Simulation summary

1. monoclinic Hg₂Mg₂Se₃Te (Cm, no. 8): PW91 calculated electronic band gap 0.28 eV
2. tetragonal AsCsTe₂ (P4/mbm, no. 127): LDA density of electronic states g(E) within roughly 0.2 eV on either side of the Fermi level 0.707 states/eV per atom
3. hexagonal MoTe₄W (P6̄m2, no. 187): PBE (remark: doubtful: it includes the strain energy of another functional's geometry) formation energy -0.15 eV/atom
4. Pb3SnS4 (P4/mmm), +1.6% biaxial strain in the (110) plane: optB88-vdW strain energy 5.529 meV atom⁻¹, avg. in-plane stress (+ = tension) 2.128 GPa
5. cubic Co₂GaMn (Fm3̄m, no. 225), at the lattice parameters of MnCo₂Sb: PET-OMat-S (machine-learned potential) G_H 49.75 GPa, Young's modulus (Voigt–Reuss–Hill average) 121.2 GPa, elastic tensor component C11 110.7 GPa, elastic tensor component C12 52.20 GPa, elastic tensor component C44 71.02 GPa, VRH Poisson's ratio 0.218
6. tetragonal Ag₂GeMnTe₄ (I4̄2m, no. 121): PBEsol (remark: not the ground state) net magnetic moment μ 0.59 μ_B/atom
7. Ag6InSn (Pmm2), +0.5% biaxial strain in the (100) plane: LDA density of electronic states g(E) within roughly 0.2 eV on either side of the Fermi level 0.310 states/eV per atom, strain energy 0.437 meV atom⁻¹, avg. in-plane stress (+ = tension) 0.761 GPa
8. alpha-MnTe (P63/mmc): PBE V/N 23.5 A^3/atom; vs measured: volume 25.20 Å³/atom (diffraction)
9. GeSe₆Sn₂, 2D form, in-plane strain: +6%, biaxial: PBE (remark: without LO-TO splitting) highest Γ-point phonon frequency 238 cm^-1
10. tetragonal Hg₂Se₃Zn (I4̄m2, no. 119): PBE lowest zone-center optical phonon frequency (negative if imaginary) -61.81 cm^-1
11. rhombohedral BiFeO3 (R3c), +1.5% biaxial strain in the (0001) plane, other dimensions held: PBE (remark: doubtful: the k-points may have missed a band edge, or a crossing of bands) hole effective mass (harmonic mean over directions) 3.528 m_0
12. orthorhombic Hf₃PbSe₈ (Cmmm, no. 65), uniaxial [010] strain of +1.5%, laterally clamped: SevenNet-l3i5 (machine-learned potential) strain energy 1.822 meV atom⁻¹, uniaxial stress (tension positive) 1.347 GPa
13. monoclinic AlGaInP₃ (Cm, no. 8), uniaxial [010] strain of -4.5%, laterally clamped: PBE hole effective mass (harmonic mean over directions) 0.265 m_0, strain energy 20.94 meV atom⁻¹, uniaxial stress (tension positive) -6.762 GPa
14. tetragonal CdHf₂ (I4/mmm, no. 139): PBE (remark: without LO-TO splitting) highest Γ-point phonon frequency 142 cm^-1
15. SnO (C2/m): SCAN density of electronic states g(E) within roughly 0.2 eV on either side of the Fermi level 0.168 states/eV per atom
16. orthorhombic AlIn₂NSb₂ (Imm2, no. 44): PBEsol (remark: doubtful) density of electronic states g(E) within roughly 0.2 eV on either side of the Fermi level 0.338 states/eV per atom
17. zinc-blende GaSb (F-43m): PET-MAD-S 1.6 (machine-learned potential) V/N 28.9 A^3/atom
18. tetragonal Cd₂Hg₂O₃Se (P4/mmm, no. 123), at the lattice parameters of Hg₂Cd₂O₃S: PBEsol ⟨d_NN⟩ 2.288 Å, average distance from the Se site to its 6 nearest neighbors 2.583 Å
19. PbZrO3 (P4mm), +2% biaxial strain in the (001) plane, other dimensions held: PW91 calculated electronic band gap 2.21 eV
20. cubic Cd₃O₄Zn (P4̄3m, no. 215), (001) in-plane biaxial strain of -1%: r2SCAN+rVV10 strain energy 0.454 meV atom⁻¹, avg. in-plane stress (+ = tension) -0.487 GPa
21. monoclinic Pt₃Se₈Zr (P2/m, no. 10), (001) in-plane biaxial strain of -0.8%: PBE+D3(BJ) maximum distance from Zr to its first-shell neighbors 2.690 Å, strain perpendicular to the (001) plane 1.144 %
22. SiGe (I-4m2): PBEsol V/N 16.6 A^3/atom
23. Pb2ZrSnO6 (I4mm): PW91 calculated electronic band gap 2.34 eV
24. SnSSe (Cm): r2SCAN+D3(BJ) V/N 24.7 A^3/atom